Simulation summary

## Nb3Co2Ni2Si5 in Pmm2
MACE-MPA-0 (machine-learned potential) results
lowest optical phonon at the zone centre (negative if imaginary): 62.86 cm⁻¹

## cubic LaTiO3, +2.4% isotropic strain within the (001) plane
optB88-vdW results
theoretical band gap: 0.00 eV
measured: unstrained LaTiO3 (Pnma): band gap 0.2 eV (300 K, optical conductivity)

## InAlP2 in R3m, at 8 GPa
DFT (PBE) results
volume: 21.4 Å³ per atom

## Ga2In3AlN6 in Amm2
DFT (PBEsol) results
mean electron mass: 0.26 electron masses

## InAl2N3 in Cmc21, +1.5% uniaxial strain along [001]
PBE+D2 results
theoretical band gap: 1.51 eV

## Cd3Se2Te in P3m1
PET-MAD-S 1.6 (machine-learned potential) results
volume: 30.9 Å³ per atom

## CdZnTe2 in Cm, -3% isotropic strain within the (001) plane
DFT (PBEsol) results
theoretical band gap: 0.84 eV

## Ge2MoCrTe6, isolated sheet, uniaxially strained in-plane by +1%, normal to a shortest lattice vector
rVV10 results
theoretical band gap: 0.20 eV

## SnTi3O8 in P-4
r2SCAN meta-GGA results
mean electron mass: 1.83 electron masses

## HfZrTi2O8 in Pm
r²SCAN+rVV10 results
remark: doubtful: it includes the strain energy of another functional's geometry
energy of formation: -3.59 eV per atom

## GdYbAl2O6 in P-3m1, at 10 GPa
rSCAN results
remark: 4f moments left out
largest spin moment on one atom: 6.736 μB

## CoNiSi4 in C2/m, -0.8% isotropic strain within the (001) plane
DFT (PBEsol) results
lattice constant a: 12.41 Å
lattice constant b: 3.739 Å
lattice constant c: 6.580 Å
density: 5.073 g/cm³
mean distance to the nearest neighbour: 2.288 Å
shortest distance from Ni to its first shell of neighbours: 2.300 Å